Simulation summary

With PET-OMAD-S+D3(BJ) (machine-learned potential), we obtain for ZrPCl (P3m1) (-1.2% biaxial strain in the (0001) plane) a lowest optical phonon at the zone centre (negative if imaginary) of 147.5 cm⁻¹.

Calculations on Sc2CoFeO6 (R3) with PET-OMat-S (machine-learned potential) yield a lowest optical phonon at the zone centre (negative if imaginary) of 195.4 cm⁻¹.

With SevenNet-0 (machine-learned potential), we obtain for Al1 Ga1 In2 Sb4 (P3m1) a lowest optical phonon at the zone centre (negative if imaginary) of 29.08 cm⁻¹.

Calculations on low cristobalite (SiO$_{2}$) with DFT-PBE yield a lowest optical phonon at the zone centre (negative if imaginary) of 38.91 cm⁻¹ and a mean electronic relative permittivity of 2.220. As measured, it has an electronic permittivity of 2.2 (along c).